Computed values

formula & space group & system & method & result & expt. \\
\hline
orthorhombic Fe$_3$Co$_2$Ni & Cmmm & ε$_{biax}$ = +1% in the (001) plane & GGA-PBE & unit-cell edge length a 3.935 Å; unit-cell parameter b 11.81 Å; lattice constant c 2.969 Å; mass per unit volume 8.279 g/cm^3; average nearest-neighbor distance ⟨d$_{NN}$⟩ 2.456 Å; minimum first-shell distance around Ni 2.465 Å & - \\
HfWSbP & Imm2 & -2.4% biaxial strain in the (001) plane & GGA-PBE & unit-cell edge length a 3.342 Å; unit-cell parameter b 3.566 Å; lattice constant c 12.40 Å; mass per unit volume 11.57 g/cm^3; average nearest-neighbor distance ⟨d$_{NN}$⟩ 2.559 Å; minimum first-shell distance around Sb 2.738 Å & - \\
Mo4SeTe7 & P3m1 & - & rev-vdW-DF2 & unit-cell edge length a 3.505 Å; lattice constant c 27.88 Å; mass per unit volume 7.589 g/cm^3; average nearest-neighbor distance ⟨d$_{NN}$⟩ 2.702 Å & - \\
orthorhombic Ta$_2$WGe$_6$ & C222 & - & GGA-PBE & unit-cell edge length a 4.958 Å; unit-cell parameter b 8.657 Å; lattice constant c 6.757 Å; mass per unit volume 11.24 g/cm^3; average nearest-neighbor distance ⟨d$_{NN}$⟩ 2.661 Å; minimum first-shell distance around W 2.658 Å & - \\
monoclinic SnGeSeTe & Pm & at 1 gigapascals & rev-vdW-DF2 & unit-cell edge length a 4.518 Å; unit-cell parameter b 4.149 Å; lattice constant c 11.49 Å; mass per unit volume 6.134 g/cm^3; average nearest-neighbor distance ⟨d$_{NN}$⟩ 2.726 Å; minimum first-shell distance around Ge 2.537 Å & - \\
Li2NF & P-6m2 & at 5 GPa & GGA-PBEsol & unit-cell edge length a 2.951 Å; lattice constant c 8.701 Å; mass per unit volume 2.373 g/cm^3; average nearest-neighbor distance ⟨d$_{NN}$⟩ 1.824 Å; minimum first-shell distance around F 2.028 Å; longest center-to-vertex distance in the F coordination polyhedron 2.098 Å & - \\
orthorhombic ruthenium diboride & Pmmn & -2.4% strain applied along the [100] axis & GGA-PBEsol & unit-cell edge length a 2.781 Å; unit-cell parameter b 4.661 Å; lattice constant c 4.034 Å; mass per unit volume 7.791 g/cm^3; average nearest-neighbor distance ⟨d$_{NN}$⟩ 1.921 Å; minimum first-shell distance around B 1.801 Å & RuB2 (Pmmn): a = 2.865 Å (neutron powder diffraction, on the paper's own axes); unstrained RuB2 (Pmmn): density = 7.567 g/cm³ (X-ray) \\
cubic V$_3$Mn$_{20}$C$_6$ & Fm$\bar{3}$m & - & GGA-PBE & unit-cell edge length a 10.41 Å & - \\
Ti2Nb3VN6 & Cm & - & GGA-PBE & unit-cell edge length a 9.737 Å; unit-cell parameter b 4.314 Å; lattice constant c 6.093 Å; mass per unit volume 6.970 g/cm^3; average nearest-neighbor distance ⟨d$_{NN}$⟩ 2.100 Å; β angle of the conventional unit cell 108.5 degrees & - \\
trigonal Zn$_8$S$_4$Se$_3$Te & P3m1 & - & r²SCAN & unit-cell edge length a 3.949 Å; lattice constant c 25.83 Å; mass per unit volume 4.837 g/cm^3; average nearest-neighbor distance ⟨d$_{NN}$⟩ 2.384 Å & - \\
K2NiAs2 & Cmcm & - & DFT-LDA & unit-cell edge length a 6.404 Å; unit-cell parameter b 13.53 Å; lattice constant c 5.614 Å; mass per unit volume 3.917 g/cm^3; average nearest-neighbor distance ⟨d$_{NN}$⟩ 2.672 Å; minimum first-shell distance around K 3.123 Å & a = 6.606, b = 13.867, c = 5.745 Å (diffraction, on the paper's own axes) \\
Mg6S3Te2Se & P31m & +0.5% biaxial strain in the (0001) plane & GGA-PBE & unit-cell edge length a 7.423 Å; lattice constant c 6.865 Å; mass per unit volume 2.921 g/cm^3; average nearest-neighbor distance ⟨d$_{NN}$⟩ 2.540 Å; minimum first-shell distance around Te 2.748 Å; longest center-to-vertex distance in the Te coordination polyhedron 2.825 Å & - \\